Er2NiAs2 (P63/mmc): calculated and measured properties

Lattice constant c. In the lab it is 13.724 Å (powder, X-ray diffraction). Calculations give 14.08 Å with DFT-PBE.

Lattice constant a. Experiment gives 4.083 Å (powder, X-ray diffraction). Calculations give 4.077 Å with DFT-PBE.